Computed values

| compound | space group | system | experiment | functional | calculated energy band gap [eV] |
|---|---|---|---|---|---|
| Sn2HfSiO8 | Cmmm | - | - | DFT-HSE06 | 4.10 |
| Cd2GeSiAs4 | I-4, No. 82 | at 3 GPa | - | DD-r2SCANH | 1.24 |
| LuY2Cu | P4/mmm, No. 123 | lattice parameters set to LaY2Cu values | - | DFT-HSE06 | 0.00 |
| NaInSnF6 | P312, No. 149 | - | - | r2SCAN0+SOC | 4.97 |
| CaTlInBr2Cl2 | Cm, No. 8 | - | - | DD-RSH-CAM | 4.61 |
| Ti3RuZn4 | P4/mmm, No. 123 | - | - | DFT-r2SCAN | 0.00 |
| InAsS | P2_1/m, No. 11 | - | - | DFT-HSE06 | 0.00 |
| IrRhZnGa | F-43m, No. 216 | under biaxial strain of -3% in the (110) plane | - | DFT-r2SCAN | 0.00 |
| LuBiO3 | R-3, No. 148 | at 8 GPa | - | PBE0 | 4.31 |
| CeSnO4 | P4/mmm, No. 123 | superlattice period 1 + 1 | - | mTASK | 2.10 |
| Cu6Zn2N | Fm-3m, No. 225 | - | - | rev-vdW-DF2 | 0.00 |
| SrY2O4 | Fd-3m | - | SrY2O4 (Pnma): band gap 6.1 eV (vacuum-ultraviolet reflectance) | mTASK | 6.34 |
| SiGe | P4_322, No. 95 | ε_[001] = +1.2%, uniaxial | Si0.5Ge0.5 (alloy, amorphous): optical gap 1.43 eV (film, hydrogenated a-Si,Ge:H, about 50 at.% Ge, magnetron sputtered, Tauc plot) | DFT-PBEsol | 0.39 |
| Pt7Au | Fm-3m, No. 225 | - | - | BLYP | 0.00 |
| Sc2ZrAgCu2Al3 | Amm2, No. 38 | - | - | DFT (LDA) | 0.00 |
| GaSnIO6 | P312 | - | - | GW (G₀W₀@r2SCAN) | 2.56 |
| Ti3S2Se4 | P-3m1, No. 164 | - | - | HSE06+D3(BJ) | 0.00 |
| LaHfTaO6 | P4_2nm, No. 102 | - | - | DD-r2SCANH | 5.69 |
| Nb2O2IBr3 | P1 | +3% uniaxial strain along [010] | - | HISS | 2.06 |
| Ag2InGaTe4 | I-42m | - | AgGa0.5In0.5Te2 (alloy, I-42d): band gap 1.14 eV (film, optical absorption) | HISS | 0.88 |
| rock-salt GaN | Fm-3m | +1% uniaxial strain along [001] | unstrained GaN (2H, P63mc): band gap 3.39 eV (300 K) | DFT-HSE06 | 1.78 |
| BaCaAg2Sn2 | Imm2, No. 44 | under biaxial strain of -1.5% in the (100) plane | - | DFT-HSE06 | 0.00 |
| TaCu | P-6m2, No. 187 | lattice parameters set to TaAl values | - | vdW-DF | 0.00 |
| Y2GeC | R-3m, No. 166 | lattice parameters set to Y2SnC values | - | DFT-HSE06 | 0.00 |